Task: estimate the DFT-LDA result for Rb2IrBr5 (No. 123).
Answer: cell volume per atom 30.8 A^3/atom

Q: What does DFT (PBEsol) give for MnCo3Pt2Ni2 (No. 115) (12 GPa)?
A: The cell volume per atom is 11.4 A^3/atom.

Task: estimate the HSE06 hybrid DFT result for Mn3Fe2Co2 (No. 160) (+1% biaxial strain parallel to (0001)).
Answer: cell volume per atom 10.1 A^3/atom

Task: estimate the DFT (PBEsol) result for Na5AgAs2 (R-3m).
Answer: cell volume per atom 23.4 A^3/atom

Task: estimate the SCAN result for MgSc2Ru (No. 123).
Answer: cell volume per atom 20.1 A^3/atom

Q: What does r2SCAN meta-GGA give for MgCu4Sn-type MgLaNi4 (+1.5% biaxial strain parallel to (001))?
A: The cell volume per atom is 14.9 A^3/atom.

Q: What does r2SCAN meta-GGA give for Ti2TaNbO8 (No. 30) (12 GPa)?
A: The cell volume per atom is 10.5 A^3/atom.

Q: What does MACE-MPA-0 (machine-learned potential) give for MgCd3Te4 (No. 11)?
A: The cell volume per atom is 29.3 A^3/atom.

Q: What does MACE-MPA-0 (machine-learned potential) give for Au8In2Bi (No. 2) (-1.6% biaxial strain parallel to (100)) (remark: doubtful)?
A: The cell volume per atom is 20.9 A^3/atom.

Q: What does SevenNet-l3i5 (machine-learned potential) give for Pb2AlTaO6 (No. 123)?
A: The cell volume per atom is 12.6 A^3/atom.

Q: What does r2SCAN meta-GGA give for RuAl2 (I4/mmm) (-1% uniaxial strain along [110])?
A: The cell volume per atom is 13.6 A^3/atom.

Task: estimate the r2SCAN meta-GGA result for Au2CuAlTe4 (No. 42).
Answer: cell volume per atom 28.6 A^3/atom

Q: What does r2SCAN meta-GGA give for B27-TiB (under uniaxial strain of +4.5% in the [100] direction)?
A: The cell volume per atom is 10.9 A^3/atom.
Experimentally, unstrained TiB (Pnma) has a volume of 10.67 Å³/atom (diffraction).

Task: estimate the r2SCAN+D3(BJ)-ATM result for CuZrP2 (No. 129) (1.5 GPa).
Answer: cell volume per atom 14.7 A^3/atom

Q: What does PET-OMat-S (machine-learned potential) give for NiSiP2 (No. 115) (P-4m2 ordered phase)?
A: The cell volume per atom is 17.0 A^3/atom.

Task: estimate the EAM (force field) result for Ta3Ag (No. 223).
Answer: cell volume per atom 18.7 A^3/atom